Simulation summary

When wurtzite CdS (space group P6_3mc, no. 186) (+2% strain applied along the [11-20] axis) is calculated with HSE06@PBE, the calculated E_gap is 2.1 eV. In the lab, unstrained CdS (greenockite, P63mc) shows a band gap of 2.4 eV.
We ran GGA-PBE on a sheet of Ga2SeTe2 and found that its average nearest-neighbor distance ⟨dNN⟩ is 2.703 Å, its thickness between the outermost atoms is 6.667 Å, its length of lattice vector a is 3.912 Å and its mean Ga-site bond distance (CN = 6) is 2.820 Å.
We ran non-SCC DFTB (tight binding) on BN (space group F-43m, no. 216) (remark: without LO-TO splitting) and found that its highest-frequency Γ mode without LO–TO splitting is 871 cm^-1. Measurements on it find a highest zone-centre phonon of 1054 cm⁻¹.
We ran LDA on FeH2InS4 (space group Pm, no. 6) and found that its ΔEf is -0.4 eV atom⁻¹.
We ran r²SCAN on As2F2OSr2Ti2 (space group I4/mmm, no. 139) and found that its ΔEf is -2.6 eV atom⁻¹.
When AlGaIn2O6 (space group R3, no. 146) (+1% isotropic strain within the (11-20) plane) is calculated with SevenNet-l3i5 (machine-learned potential), the mean atomic volume is 11 A^3/atom.
When AlSi3 (space group P-6m2, no. 187) is calculated with GGA-PBE, the mean atomic volume is 15 A^3/atom.
We ran LDA on MoReS4 (space group Cm, no. 8) and found that its ΔEf is -0.8 eV atom⁻¹.
When β-SiZr (-1.5% isotropic strain within the (010) plane) is calculated with MACE-MPA-0 (machine-learned potential), the mean atomic volume is 17 A^3/atom. Experiment gives unstrained SiZr (Cmcm) a volume of 17.49 Å³/atom (diffraction).
We ran GW (G0W0@PBE) on C2GeTi (space group P6_3mc, no. 186) and found that its calculated direct band gap is 1.688 eV.
We ran MACE-MPA-0+D3(BJ) (machine-learned potential) on wurtzite AlP (space group P63mc) (remark: without LO-TO splitting) and found that its highest-frequency Γ mode without LO–TO splitting is 413 cm^-1.
When FeRu2Si (space group Fm-3m, no. 225) is calculated with GGA-PBEsol, the magnetic moment is 0.9 Bohr magnetons per atom.
When InN2Sc (space group I4_1/amd, no. 141) is calculated with LDA, the effective mass of electrons is 0.33 mₑ.
When N2ScY (space group P4/mmm, no. 123) is calculated with WC, the incompressibility is 179 GPa.
We ran GGA-PBEsol on GaIn3Te4 (space group I422, no. 97) (-3% isotropic strain within the (110) plane) and found that its mean atomic volume is 28 A^3/atom.
When Al2LaO6Sc (space group P-3m1, no. 164) is calculated with GGA-PBEsol (remark: without LO-TO splitting), the highest-frequency Γ mode without LO–TO splitting is 840 cm^-1.
When O4SiTi (space group P-42_1m, no. 113) is calculated with MACE-MPA-0 (machine-learned potential), the mean atomic volume is 9 A^3/atom.
When AlGaO3 (space group I4/mcm, no. 140) is calculated with GGA-PBE, the effective mass of electrons is 0.16 mₑ.
When BiNb2O10Ta (space group P-4, no. 81) is calculated with GGA-PBEsol, the effective mass of electrons is 0.43 mₑ.
When cubic BaZrO3 (space group Pm-3m) (-2.4% uniaxial strain along [111]) is calculated with revPBE (remark: without LO-TO splitting), the highest-frequency Γ mode without LO–TO splitting is 483 cm^-1. Measurements on unstrained BaZrO3 (cubic perovskite, Pm-3m) find a highest zone-centre phonon of 516 cm⁻¹ (single crystal, infrared reflectivity with Kramers-Kronig analysis).
When Se2TiW (space group P-3m1, no. 164) is calculated with PBEsol+SOC, the electronic DOS in a window of about ±0.2 eV centered on the Fermi energy is 0.752 states/eV per atom and the average Fermi velocity is 3.647 10⁵ m/s.
When Ca2O4Sn (space group P2_1/c, no. 14) is calculated with RPBE (remark: doubtful: it includes the strain energy of another functional's geometry), the ΔEf is -2.2 eV atom⁻¹.
When PdSi2Ti (space group P2_1/m, no. 11) (+2.4% isotropic strain within the (100) plane) is calculated with LDA, the mean atomic volume is 15 A^3/atom.
We ran PET-OMat-S (machine-learned potential) on Ga3Al3As5Sb (space group P3m1) (-2% biaxial strain in the (0001) plane) (remark: without LO-TO splitting) and found that its highest-frequency Γ mode without LO–TO splitting is 369 cm^-1.